First-principles data

Crystal; Symmetry; System; Functional; Result; observed
AlGa3Sb2As2; No. 6; -; PBEsol; formation energy -0.20 eV/atom; -
MnP-type PdSi; No. 62; -3.6% (100) biaxial strain; PET-OMat-S (machine-learned potential); volume 14.6 Å³/atom; unstrained PdSi (Pnma): volume = 14.51 Å³/atom (diffraction)